In experiments on TlCl (Pm-3m), the volume is 29.68 Å³/atom (diffraction). According to optB86b-vdW, orthorhombic thallium chloride (Cmcm) has a V/N of 30.0 Å^3/atom.
At the r²SCAN, from the optical spectrum level, Hf2InB2 (P-6m2) shows a free-carrier plasma frequency ωp of 4.10 eV.
At the PBEsol, at 300 K with vibrations level, tetragonal Tm4IrHg3 (P4/mmm) shows a PBEsol volume at room temperature including vibrational effects of 22.37 Å^3/atom.
According to GGA-PBEsol, L10 MgIn has a PBEsol temperature derivative of pressure at constant volume and 300 K of 3.45 MPa/K.
According to r²SCAN+rVV10, monoclinic BaMgBi2 (P2_1/m) has a total magnetic moment per atom of 0.00 μ_B/atom.
According to r²SCAN+rVV10, orthorhombic Cs2As3 (Fmmm) has a density ρ of 4.19 g cm⁻³, an energy above the convex hull of competing phases of -32 meV/atom and a cohesive energy per atom of 2.74 eV/atom.
At the a calculation of effective masses (r²SCAN on HSE06+D3's structure, without spin-orbit coupling) level, tetragonal strontium disulfide (I4/mcm) shows an average hole effective mass (r2SCAN) of 0.52 m0, a DOS effective mass of electrons mde of 2.14 m0, a m*e along the lightest axis of 0.45 m0, a m*e along the heaviest axis of 1.77 m0, a CB to CB+1 separation ΔE at the CBM k-point of 0.64 eV and a m*_DOS,h of 0.66 m0.
According to a learned potential, Reuss's bound at 300 K, on a structure that the potential relaxed and DFT didn't, hexagonal Yb2Pb (P6_3/mmc) has a Reuss bulk modulus at room temperature from a machine-learning interatomic potential of 35.2 GPa.
According to PBEsol, with HSE06's band energies, rhombohedral CsYO2 (R-3m) (carriers: electrons) has an electron mobility along the highest-mobility axis (full matrix elements) of 79 cm2/V·s, a μe ⊥ c (tetragonal, trigonal or hexagonal) of 79 cm2/V·s, a mobility of electrons along the unique axis c of a uniaxial crystal of 39 cm2/V·s, an n-type weighted mobility μn(md*/m0)^(3/2) of 84 cm2/V·s, an electron transport lifetime τtr of 19 fs and an absolute value of the Seebeck coefficient S at n = 10¹⁸ cm⁻³ (n-type, same model) of 490 μV K⁻¹.
According to r²SCAN, orthorhombic strontium fluoroberyllate (Pna2_1) has a formation energy per atom of -3.92 eV/atom.
According to r²SCAN, LiInS2 (Cmmm) has a formation energy per atom of -1.10 eV/atom.
At the r²SCAN level, orthorhombic YNiAl4 (Cmcm) shows an electrical resistivity due to phonon scattering at room temperature in the direction of highest conductivity, calculated with r²SCAN of 12.02 μΩ cm, a ratio of the largest to the smallest principal resistivity calculated with r2SCAN of 3.3, a ρph(77 K) from Ziman's formula with r2SCAN of 2.15 μΩ cm, a phonon-limited temperature coefficient of resistivity α (300 K) of 0.383 % per K, a r2SCAN Drude scattering time τ at room temperature of 14.2 fs and a ħω_p (r²SCAN) of 4.40 eV.
At the r²SCAN+rVV10 level, Li2CaS2 (P-3m1) shows a V/N of 18.3 Å^3/atom.
At the r²SCAN+rVV10 with independent particles and HSE06's gap, at 589 nm level, monoclinic tritin octafluoride (P2_1/c) shows a birefringence at 589 nm (if below the direct band gap) of 0.049 and a real part of the refractive index at 589 nm (provided the direct gap exceeds the photon energy) of 1.76.
According to r²SCAN, VTcO6 (P1) (remark: without LO-TO splitting) has a highest phonon wavenumber at q = 0 (without LO–TO splitting) of 1010 cm-1.
According to phonons alone in PBEsol, at 300 K, trigonal dimolybdenum carbide (P-31m) has an electron mean free path at room temperature of 2.7 nm.